Calculated properties

orthorhombic copper metagermanate, P on the Ge site (PGe), 1 in 6; HSE12s (remark: not the ground state; doubtful: the moment doesn't fit the electron count, so bands are partly filled on this k-mesh); calculated widest band gap in the vicinity of the Fermi level: 3.799 eV; calculated energy of the lowest unoccupied state relative to the highest occupied state: 0.000 eV; cell spin magnetic moment: 5.25 μ_B; largest on-site spin moment: 0.828 μ_B [measured: undoped CuGeO3 (orthorhombic chain germanate, Pmma): band gap = 3.5 eV (optical absorption)]
rock salt gallium mononitride, Al on the Ga site (AlGa), 3.7% Al; DFT (PBEsol); calculated widest band gap in the vicinity of the Fermi level: 0.628 eV; calculated energy of the lowest unoccupied state relative to the highest occupied state: 0.628 eV [measured: undoped GaN (wurtzite, P63mc): band gap = 3.39 eV (298 K)]
gamma-Y2Si2O7 (space group P21/c), B substituting for Si, 1 in 8; DFT (r2SCAN); calculated widest band gap in the vicinity of the Fermi level: 4.353 eV; calculated energy of the lowest unoccupied state relative to the highest occupied state: 0.854 eV
Cd2 Te7 Zn5 (space group R3m); hybrid DFT (HSE06); calculated widest band gap in the vicinity of the Fermi level: 1.799 eV; calculated energy of the lowest unoccupied state relative to the highest occupied state: 1.799 eV